Simulation summary

YFeIrSi₂ (I4̄m2), +1% biaxial strain in the (001) plane | GGA-PBEsol | mean atomic volume: 15.6 A^3/atom
LaZnSi₂ (P2₁/m) | GGA-PBEsol | mean atomic volume: 19.4 A^3/atom
cubic PbTiO3 (Pm-3m) | PET-MAD-S 1.6 (machine-learned potential) | mean atomic volume: 12.2 A^3/atom [experiment: PbTiO3 (P4mm): volume 12.68 Å³/atom (298 K, diffraction)]
B2 TiPd (Pm3̄m), at 7.5 GPa | LDA | mean atomic volume: 14.4 A^3/atom [experiment: TiPd (Pm-3m) at ambient pressure: volume 16.08 Å³/atom (diffraction)]